Computed values

| Formula | Space group | Case | Theory | Remark | Result | observed |
|---|---|---|---|---|---|---|
| HgO4S | Pmn2_1 | - | HSE06 hybrid DFT | - | computed smallest direct gap 3.712 eV | - |
| Bi2Te3-type In2Te3 | R-3m | - | PBE+D3(BJ) | - | density of states within about 0.2 eV of the Fermi level 0.272 states/eV per atom; energy relative to the Imm2 structure -5.09 meV/atom | - |
| Cu5Ni4Pt | P4/mmm | - | r2SCAN meta-GGA | - | net magnetic moment 0.1 μB per atom | - |
| ordered Hf0.6Zr0.4N | R-3m | -1% biaxial strain in the (0001) plane | DFT (PBE) | - | density of states within about 0.2 eV of the Fermi level 0.332 states/eV per atom; energy relative to the unstrained cell 3.291 meV/atom; mean in-plane stress, positive in tension -4.542 GPa | - |
| AlKO6Ti2 | Amm2 | - | MACE-MPA-0 (machine-learned potential) | - | lowest optical phonon at the zone centre (negative if imaginary) 93.16 cm⁻¹ | - |
| α-BeO4S | - | - | GLLB-SC | - | computed band gap 11.3 eV | - |
| AlCl2CrO2 | Pmm2 | - | LDA (VWN) | - | largest spin moment on one atom 2.571 μB | - |
| Cd2AsCl | P3m1 | - | LAK | - | volume 31 Å³ per atom | - |
| ZrSi5N8 | I-4 | +1.5% biaxial strain in the (001) plane | DFT-LDA | - | lattice constant a 6.748 Å; lattice constant c 6.386 Å; density 3.926 g/cm³; mean distance to the nearest neighbour 1.752 Å; shortest distance from Si to its first shell of neighbours 1.700 Å; longest distance from Si to its first shell of neighbours 1.811 Å | - |
| FHK2 | P4/mmm | - | GW (G0W0 from PBE) | - | computed band gap 6.9 eV | - |
| AlGaO6Sc2 | R3 | - | MACE-MPA-0+D3(BJ) (machine-learned potential) | - | shear modulus (Hill average) 90.80 GPa; Young's modulus (Hill average) 233.7 GPa; elastic constant C11 350.6 GPa; elastic constant C12 164.8 GPa; elastic constant C13 105.3 GPa; elastic constant C33 240.9 GPa | - |
| BaI2 | P-3m1 | - | revPBE | - | computed band gap 3.7 eV | - |
| GeHfN8Si2Sn2 | Pm | +1.6% biaxial strain in the (001) plane | HSE06@PBE | - | computed band gap 2.9 eV | - |
| stishovite (O2Si) | - | - | GW (G0W0 from PBE) | - | computed band gap 7.5 eV | optical gap 8.75 eV (single crystal, 290 K, optical absorption threshold) |
| Al4SSe2Te | P3 | -1% biaxial strain in the (0001) plane | HSE06@PBE | - | computed band gap 1.9 eV | - |
| Li2O7P2Pt | Imma | - | DFT (PBE) | - | mean electron effective mass 3.06 electron masses | - |
| ordered Mo0.5W0.5O3 | P4/mmm | +0.5% biaxial strain in the (001) plane | r2SCAN meta-GGA | - | volume 14 Å³ per atom | - |
| AlB7N8 | Cm | at 4 GPa | r2SCAN+D3(BJ) | - | lattice constant a 12.85 Å; lattice constant b 2.548 Å; lattice constant c 8.928 Å; density 2.608 g/cm³; mean distance to the nearest neighbour 1.452 Å; shortest distance from B to its first shell of neighbours 1.375 Å | - |
| Ge2NiTi | Pmn2_1 | - | r2SCAN meta-GGA | - | longest distance from Ni to its first shell of neighbours 2.718 Å | - |
| C2Ca3Sn2Zr3 | P-4m2 | -1% biaxial strain in the (100) plane | PW91 | - | density of states within about 0.2 eV of the Fermi level 0.498 states/eV per atom | - |
| Mn2STe | P-6m2 | - | PBE+D2 | - | computed band gap 0.0 eV | - |
| NbTiSiGe | Pmmm | on the lattice of ZrTiSiGe | DFT (PBEsol) | - | density of states within about 0.2 eV of the Fermi level 0.677 states/eV per atom | - |
| ordered In0.5Ga1.5O3 | Cm | +3% biaxial strain in the (010) plane | DFT (PBE) | - | lattice constant a 13.19 Å; lattice constant b 3.127 Å; lattice constant c 6.190 Å; density 5.604 g/cm³; mean distance to the nearest neighbour 1.929 Å; shortest distance from Ga to its first shell of neighbours 1.868 Å | - |
| Al2LaO6Y | I-42m | - | DFT-LDA | doubtful: it includes the strain energy of another functional's geometry | formation energy -3.7 eV per atom | - |